Formula	Space group	Theory	Volume after relaxation with a machine learning potential [Å³ per atom]	Formation energy from a machine learning potential at its own optimized geometries [eV atom⁻¹]	MLIP energy above competing phases (MLIP-relaxed structures) [meV/atom]	expt.
W5N8	R32	the learned potential PET-MAD, at its own relaxed structure and not DFT's	13.25	-0.033	437	-
AgSb	P6₃/mmc, hexagonal	the learned potential PET-MAD, at its own relaxed structure and not DFT's	23.61	0.165	165	-
BaCuN	P4₂/mmc, tetragonal	the learned potential PET-MAD, at its own relaxed structure and not DFT's	19.60	-0.402	99	BaCuN (C2/c): volume = 20.67 Å³/atom (diffraction)
Li₂Zn₃P₂H₂	P2₁, monoclinic	the learned potential PET-MAD, at its own relaxed structure and not DFT's	15.04	-0.421	24	-
FeAl	P-3m1	the learned potential PET-OMATPES, at its own relaxed structure and not DFT's	12.58	-0.204	43	FeAl (Pm-3m): volume = 12.32 Å³/atom (diffraction); FeAl (Pm-3m): formation enthalpy = -50 kJ/mol, or -0.26 eV/atom (thermochemical measurement)
Rh₃Si₂	P3̄m1, trigonal	the learned potential PET-MAD, at its own relaxed structure and not DFT's	13.78	-0.851	-51	-
Mo₂SiO₆	Pnma, orthorhombic	the learned potential PET-MAD, at its own relaxed structure and not DFT's	11.26	-2.312	102	-
Y4Pd3O9	P-3c1	the learned potential PET-MAD, at its own relaxed structure and not DFT's	14.83	-2.562	98	-